## rhombohedral graphite (carbon) [R-3m]
GFN1-xTB (tight binding) results
remark: without LO-TO splitting
maximum zone-center phonon frequency (no LO-TO splitting): 1500 cm⁻¹
observed: C (diamond, Fd-3m): highest zone-centre phonon = 1333 cm⁻¹ (single crystal, confocal micro-Raman)

## ordered W0.5Mo0.5O3 [P21]
PET-OMat-S (machine-learned potential) results
remark: without LO-TO splitting
maximum zone-center phonon frequency (no LO-TO splitting): 957 cm⁻¹

## rocksalt scandium nitride, under biaxial strain of -1.5% in the (001) plane
DFT-PBE results
remark: without LO-TO splitting
maximum zone-center phonon frequency (no LO-TO splitting): 328 cm⁻¹
observed: ScN (Fm-3m): highest zone-centre phonon = 340.7 cm⁻¹ (film, spectroscopic ellipsometry)

## Cu2In2SeS3 [C2]
DFT-PBEsol results
remark: without LO-TO splitting
maximum zone-center phonon frequency (no LO-TO splitting): 311 cm⁻¹

## magnesium germanium nitride [R3m], under biaxial strain of +2% in the (0001) plane
PET-OMAD-S (machine-learned potential) results
remark: without LO-TO splitting
maximum zone-center phonon frequency (no LO-TO splitting): 795 cm⁻¹

## ordered Sc0.6In0.4N [R-3m], under biaxial strain of -1.5% in the (0001) plane
MACE-MPA-0+D3(BJ) (machine-learned potential) results
remark: without LO-TO splitting
maximum zone-center phonon frequency (no LO-TO splitting): 586 cm⁻¹

## R8 silicon [R-3], uniaxially strained by -1% along [0001]
Stillinger-Weber (force field) results
remark: without LO-TO splitting
maximum zone-center phonon frequency (no LO-TO splitting): 538 cm⁻¹
observed: unstrained Si (diamond cubic, Fd-3m): highest zone-centre phonon = 520 cm⁻¹ (single crystal, micro-Raman)

## ordered Ge0.75Si0.25 [R-3m], under biaxial strain of +1.5% in the (0001) plane
Tersoff (force field) results
remark: without LO-TO splitting
maximum zone-center phonon frequency (no LO-TO splitting): 492 cm⁻¹

## TlBiOSe [P4/mmm]
SevenNet-l3i5 (machine-learned potential) results
remark: without LO-TO splitting
maximum zone-center phonon frequency (no LO-TO splitting): 206 cm⁻¹

## B2 ruthenium monosilicide, at 12 GPa
PET-MAD-S 1.6 (machine-learned potential) results
remark: without LO-TO splitting
maximum zone-center phonon frequency (no LO-TO splitting): 288 cm⁻¹

## CuPt-ordered Ga0.5Al0.5As, uniaxially strained by -2.25% along [0001], zero transverse strain
GFN1-xTB (tight binding) results
remark: without LO-TO splitting
maximum zone-center phonon frequency (no LO-TO splitting): 340 cm⁻¹

## InLiO [P4/mmm], at 10 GPa
DFT (LDA) results
remark: without LO-TO splitting
maximum zone-center phonon frequency (no LO-TO splitting): 437 cm⁻¹

## AlBNAs [P-6m2], on the lattice of AlBNP
DFT (LDA) results
remark: without LO-TO splitting
maximum zone-center phonon frequency (no LO-TO splitting): 1051 cm⁻¹

## ordered W0.5Mo0.5 [Cmme]
DFT-PBE results
remark: without LO-TO splitting
maximum zone-center phonon frequency (no LO-TO splitting): 247 cm⁻¹

## WSe3 [P4/ncc]
PET-OMAD-S (machine-learned potential) results
remark: doubtful: it relaxed to a cell whose proportions differ from the given one's by over 8%; without LO-TO splitting
maximum zone-center phonon frequency (no LO-TO splitting): 336 cm⁻¹

## NiCl2, sheet
MACE-MPA-0+D3(BJ) (machine-learned potential) results
remark: without LO-TO splitting
maximum zone-center phonon frequency (no LO-TO splitting): 272 cm⁻¹